Computed values

Task: estimate the HSE06+D3 result for antimonyl bromide (SbOBr) (space group P4/nmm, #129) (+3% biaxial strain in the (001) plane).
Answer: calculated minimum direct energy gap 2.647 eV, orientationally averaged effective hole mass (harmonic average) 0.756 m_e, strain energy 18.12 meV atom⁻¹ and ⟨σ_∥⟩ (tension positive) 4.663 GPa

Q: What does HSE06 give for calcium gallium sulfide (CaGa₂S₄) (space group I422, #97)?
A: The calculated minimum direct energy gap is 3.998 eV.
In the lab, CaGa2S4 (orthorhombic, Fddd) shows a band gap of 4.2 eV.

Q: What does DD-RSH-CAM give for wolframite-type gallium orthotantalate (space group P2/c, #13) (-2% biaxial strain in the (010) plane)?
A: The calculated minimum direct energy gap is 6.824 eV.

Q: What does PBE0-1/3 give for C₂N₂Te₂Se (space group Pnma, #62) (at 1 GPa)?
A: The calculated minimum direct energy gap is 3.162 eV.

Task: estimate the HSE06 result for In₂Ga₃As₂P₃ (space group Imm2, #44).
Answer: calculated minimum direct energy gap 1.455 eV

Task: estimate the evGW0@r2SCAN result for MgSc2SnO6 (space group P-3m1).
Answer: calculated minimum direct energy gap 2.894 eV and median energy of optical transitions 10.31 eV

Task: estimate the GW (G0W0 from r2SCAN) result for Mg₂ZnSe₂Te (space group I4̄m2, #119).
Answer: calculated minimum direct energy gap 3.225 eV

Q: What does DD-RSH-CAM give for Y₃GaO₆ (space group Cmc2₁, #36) (at 5 GPa)?
A: The calculated minimum direct energy gap is 6.975 eV and the median energy of optical transitions is 12.57 eV.
As measured, Y3GaO6 (Cmc21) at ambient pressure has a band gap of 5.49 eV (powder, UV-visible absorption).

Task: estimate the WC result for BaCdNH (space group P63mc).
Answer: calculated minimum direct energy gap 1.234 eV

Q: What does CAM-B3LYP give for CaLu₂O₄ (space group Fd3̄m, #227)?
A: The calculated minimum direct energy gap is 8.564 eV, the Hill-averaged shear modulus G_H is 55.99 GPa, the modulus of elasticity (Hill average) is 146.8 GPa, the second-order elastic constant C11 is 181.3 GPa, the second-order elastic constant C12 is 103.5 GPa and the second-order elastic constant C44 is 71.49 GPa.

Q: What does evGW0@PBEsol give for AsS₂ (space group C2/m, #12) (+2% uniaxial strain along [010], other dimensions held)?
A: The calculated minimum direct energy gap is 2.062 eV.

Task: estimate the HSEsol result for Bi₂RuTiO₆ (space group R3̄m, #166).
Answer: calculated minimum direct energy gap 0.636 eV

Task: estimate the r2SCANh result for Ge₂CdS₂Te (space group P3̄m1, #164).
Answer: calculated minimum direct energy gap 1.627 eV

Task: estimate the evGW0@r2SCAN result for GeBr₃ (space group R3̄, #148).
Answer: calculated minimum direct energy gap 5.790 eV

Task: estimate the HSE06 result for GaSbAl4N2P4 (space group Cm).
Answer: calculated minimum direct energy gap 1.642 eV

Task: estimate the HSE06 result for YBiO₄ (space group I4₁/amd, #141) (-0.8% biaxial strain in the (001) plane).
Answer: calculated minimum direct energy gap 2.476 eV

Task: estimate the HSE06 result for Ba₃ZnP₂O (space group P4/mmm, #123) (at 1.5 GPa).
Answer: calculated minimum direct energy gap 1.167 eV and orientationally averaged effective hole mass (harmonic average) 0.358 m_e

Q: What does HSE06 give for monoclinic indium orthotantalate (+2% biaxial strain in the (010) plane)?
A: The calculated minimum direct energy gap is 5.197 eV and the median energy of optical transitions is 9.402 eV.

Q: What does PBE0 give for La₃Cu₃Sb₄ (space group I4̄3d, #220) (+1.5% biaxial strain in the (110) plane)?
A: The calculated minimum direct energy gap is 1.091 eV and the median energy of optical transitions is 3.289 eV.

Q: What does B1WC give for ZrSnTe₄ (space group Cmc2₁, #36) (+0.75% uniaxial strain along [010])?
A: The calculated minimum direct energy gap is 0.975 eV.

Task: estimate the evGW0@PBEsol result for Cd₅OTe₄ (space group I4̄m2, #119) (-2.4% uniaxial strain along [001]).
Answer: calculated minimum direct energy gap 1.076 eV

Q: What does AM05 give for KAg₃HfTe₄ (space group P4̄3m, #215)?
A: The calculated minimum direct energy gap is 2.121 eV.

Task: estimate the HSE06 result for YTa₃O₉ (space group Pnma, #62).
Answer: calculated minimum direct energy gap 4.309 eV

Q: What does HSE06 give for Sb₂SO₆ (space group Ccce, #68)?
A: The calculated minimum direct energy gap is 2.785 eV and the median energy of optical transitions is 7.685 eV.